{"formula": "Cd2Si2As3P", "sg": "C2", "xc": "HSE06", "calculated least direct gap [eV]": 1.74, "calculated band gap with spin-orbit coupling [eV]": 1.71}
{"formula": "Cu2ZnGeSe2S2", "sg": "Pmn21", "xc": "HSE06+D3", "calculated least direct gap [eV]": 1.67, "calculated band gap with spin-orbit coupling [eV]": 1.66, "density [g/cm³]": 5.16, "energy above competing phases [meV/atom]": -1, "experiment": "Cu2ZnGeSe2S2 (alloy, I-4): band gap 1.69 eV (film, external quantum efficiency edge)"}